r2SCAN meta-GGA gives Rh2MoTi3 in P4/mmm a net magnetic moment of 0.00 μB/atom.
r²SCAN+rVV10 predicts that AlSiSe3 in P-31m has a volume of 22.8 Å³/atom.
HSE06 hybrid DFT predicts that RbBiS2 in R-3m has a calculated least direct gap of 2.46 eV and a calculated band gap with spin-orbit coupling of 1.49 eV. Experimentally, it has a band gap of 1.36 eV (300 K, thermal gap).
HSE06 hybrid DFT predicts that InSe3 in P1 has a calculated least direct gap of 1.54 eV.
r²SCAN+rVV10 predicts that Ge4SiS6 in Cc has a net magnetic moment of 0.00 μB/atom.
r²SCAN0 predicts that Hf3SiO8 in P-43m has a calculated band gap of 7.20 eV.
r2SCAN meta-GGA gives ThSe in Fm-3m a net magnetic moment of 0.00 μB/atom.
the RPA on formation and cohesion (on r²SCAN's orbitals) predicts that rock-salt SrSe in Fm-3m has a cohesive energy by the RPA of 4.32 eV per atom and a formation energy by the RPA of -2.37 eV per atom. As measured, SrSe (Fm-3m) has a cohesive energy of 776 kJ/mol (heats of formation) and a formation enthalpy of -385.8 kJ/mol (298 K).
r2SCAN meta-GGA gives LaBO3 in Pnma a bulk modulus of 113 GPa.
r²SCAN+rVV10 predicts that wurtzite ZnO has a volume of 11.7 Å³/atom. Experimentally, ZnO (P63mc) has a volume of 11.90 Å³/atom (298 K, diffraction).
HSE06 hybrid DFT gives VScO3 in R-3 a formation energy of -3.21 eV/atom.
r2SCAN meta-GGA gives Co2Fe13 in C2/m a formation energy of -0.07 eV/atom.